Simulation summary

According to DFT (PBE), BeMgZnTe3 (P3m1) has a lowest optical phonon at the zone centre (negative if imaginary) of 37.34 cm⁻¹. According to MACE-MPA-0 (machine-learned potential), MoRu2Al (Fm-3m) has a longitudinal speed of sound in a polycrystal of 6.243 km/s, a transverse speed of sound in a polycrystal of 2.769 km/s and an elastic Debye temperature of 383.4 K. At the optB88-vdW level, ordered Ti0.75Zr0.25N (P-6m2) shows a density of states within about 0.2 eV of the Fermi level of 0.359 states/eV per atom. According to DFT (PBE), TaMo (P4/nmm) (m/n superlattice, m = 4, n = 4) has a volume of 17 Å³/atom. According to DFT (PBE), Mo3Ni (Pm-3m) has a density of states within about 0.2 eV of the Fermi level of 0.851 states/eV per atom and a mean Fermi velocity of 5.206 10⁵ m/s. According to PBE+D3, CaMgO2 (P4/mmm) has an energy of mixing from CaO and MgO in the Fm-3m structure of 151.5 meV/atom. According to PET-OMAD-S (machine-learned potential), AlB2-type ScB2 (P6/mmm) (remark: without LO-TO splitting) has a top optical phonon of 767 cm-1. At the mBJ level, Na2HgS2 (I4/mmm) shows a theoretical band gap of 2.9 eV. According to GFN1-xTB (tight binding), α-Sn (Fd-3m) (remark: without LO-TO splitting) has a top optical phonon of 214 cm-1. Experimentally, Sn (alpha (diamond cubic), Fd-3m) has a highest zone-centre phonon of 196.7 cm⁻¹ (film, 300 K, Raman mapping). According to PET-OMat-S (machine-learned potential), LaZn (Pm-3m) ((110) biaxial strain, ε = -1.5%) has a volume of 26 Å³/atom. As measured, unstrained LaZn (Pm-3m) has a volume of 26.37 Å³/atom (diffraction). At the PET-OMAD-S (machine-learned potential) level, cubic GaAs shows a mean lattice thermal conductivity at 300 K of 31.78 W/(m K) and a mean lattice thermal conductivity at 300 K with a single isotope of each element of 32.33 W/(m K). In experiments on it, the thermal conductivity is 0.48 W/(cm K) (rounded guide value). At the DFT (PBEsol) level, LuAuGe (P63mc) shows a Drude plasma energy (mean over directions) of 1.686 eV, a Drude plasma energy (in the basal plane) of 1.863 eV, a Drude plasma energy (along c) of 1.260 eV, a resistivity times mean free path, ρλ (mean over directions) of 80.83 10⁻¹⁶ Ω m², a resistivity times mean free path, ρλ (in the basal plane) of 68.85 10⁻¹⁶ Ω m² and a resistivity times mean free path, ρλ (along c) of 123.9 10⁻¹⁶ Ω m². At the TPSS level, wurtzite InN (P63mc) (+4.5% biaxial strain in the (0001) plane) shows an energy relative to the unstrained cell of 40.59 meV/atom and a mean in-plane stress, positive in tension of 8.804 GPa. According to DFT (PBEsol), Rb2PtSe2 (Immm) (constrained to the Rb2PtS2 lattice) has a mean distance to the nearest neighbour of 2.796 Å and a mean distance from the Se site to its 2 nearest neighbours of 2.444 Å. According to DFT (PBEsol), ordered Ta0.5Nb0.5P (P4/mmm) (remark: doubtful) has a mean Fermi velocity of 6.472 10⁵ m/s. At the optB88-vdW level, InAlN2 (R3m) (+1% biaxial strain in the (0001) plane) shows a theoretical smallest direct gap of 0.932 eV. When Al0.5In0.5N (alloy, wurtzite, P63mc) is measured, the optical gap is 2.56 eV (film, sputtered on sapphire, degenerate n-type 10^20-10^21 cm-3, Burstein-Moss shifted).